| Compound | Space group | experiment | Functional | Volume [Å³ per atom] |
|---|---|---|---|---|
| Cs2Th2Te5 | Cmce | - | r2SCAN+rVV10 | 39.1 |
| CuNbF6 | P4_2/mcm | - | r2SCAN+rVV10 | 12.1 |
| CaPbSe2 | P4/mmm | - | r2SCAN+rVV10 | 27.6 |
| Fe6CoAl | P4/mmm | - | r2SCAN | 11.8 |
| Rb2BaCl6 | P-1 | - | r2SCAN+rVV10 | 31.0 |
| fluorite-type AuGa2 | - | volume 18.57 Å³/atom (diffraction) | r2SCAN | 18.9 |
| ScMnPt2 | P4/mmm | - | r2SCAN | 15.9 |
| Pb3Mn3(TeO6)(PO4)2 | P321 | - | r2SCAN | 14.6 |
| TaNiTe5 | Cmcm | - | r2SCAN+rVV10 | 26.7 |
| Ag2ZnSiTe4 | I-4 | - | r2SCAN | 29.9 |
| TiTaO4 | I4_1md | - | r2SCAN+U | 11.4 |
| Na2UO4 | Pccn | volume 14.49 Å³/atom (diffraction) | r2SCANh | 14.7 |
| Fe9O10 | P-1 | - | r2SCAN+U+rVV10 | 10.3 |
| AgCuCdSiS4 | I-4 | - | r2SCAN | 20.6 |
| NbPt6Ga | P4/mmm | - | r2SCAN | 15.3 |
| SmEuIr4 | F-43m | - | r2SCAN | 18.3 |
| MgBeO2 | I-42d | - | r2SCAN | 9.0 |
| Ba2FeUO6 | Fm-3m | volume 14.61 Å³/atom (diffraction) | r2SCAN | 14.7 |
| Zr2NbH6 | I4/mmm | - | r2SCAN | 8.7 |
| Ti3O3N2 | Cmcm | - | HSE06 | 11.3 |
| FeAsS | P21/c | volume 14.62 Å³/atom (diffraction) | r2SCANh | 14.1 |
| Cs3OBr | Pm-3m | - | r2SCAN | 38.6 |
| Ti4MnSb2 | I4/mcm | - | r2SCAN | 19.1 |
| MgSn2O5 | Cmcm | - | HSE06 | 12.9 |